Computed values

## lead diselenide (space group I4/mcm, No. 140)
r2SCAN results
unit cell dimension a: 6.474 Å
length of lattice vector c: 7.810 Å
measured: a = 6.427, c = 7.703 Å (powder X-ray diffraction)

## GaSrBa₂ (space group P4/mmm, No. 123), Rb substitutional on Ba (Rb_{Ba}), 1 in 16
SevenNet-0 (machine-learned potential) results
substitution energy: 0.88 eV

## Ga2Al2BN5 (space group Imm2), Si substituting for N (site 1 of 5), 20% Si
LAK results
calculated occupied-unoccupied gap: 0.000 eV

## RuWNbTa (space group F4̄3m, No. 216)
PBEsol results
ΔEf: -0.22 eV per atom

## Ga₆InAs₇ (space group I4̄m2, No. 119), neutral As-site vacancy (V_{As}) (site 2 of 4), 28-atom cell, from the pure elements
PET-OMat-S+D3(BJ) (machine-learned potential) results
formation energy E_f: 2.74 eV

## La5YAg4 (space group P4/mmm), (101) surface, 11.0 Å film
optB88-vdW results
DOS near EF (about ±0.2 eV): 1.310 states/eV per atom

## AuCo₃Sb₁₂ (space group R3̄, No. 148), neutral antisite Co on the Sb sublattice (Co_{Sb}) (next to 1 Au, 1 Co and 2 Sb), 32-atom cell
r2SCAN results
mean outward NN displacement Δr around the defect: -0.122 Å
largest displacement of a host atom: 0.254 Å

## MoWNb (space group C2/m, No. 12), (001) face, 9.0 Å film
PET-MAD-S 1.6 (machine-learned potential) results
surface energy per unit area: 3.15 J/m2